juangodoyite Na2Cu(CO3)2 (P21/c): calculated and measured properties

Volume
- calculated, r2SCAN+rVV10: 11.27 Å³/atom
- calculated, DFT-r2SCAN: 11.51 Å³/atom
- calculated, r2SCAN+U: 11.52 Å³/atom
- experiment: 11.61 Å³/atom (diffraction)
- experiment: 11.52 Å³/atom (120 K, diffraction)

Density
- calculated, r2SCAN+rVV10: 3.08 g/cm³
- calculated, DFT-r2SCAN: 3.01 g/cm³
- calculated, r2SCAN+U: 3.01 g/cm³
- experiment: 2.984 g/cm³ (juangodoyite, powder, calculated from X-ray cell)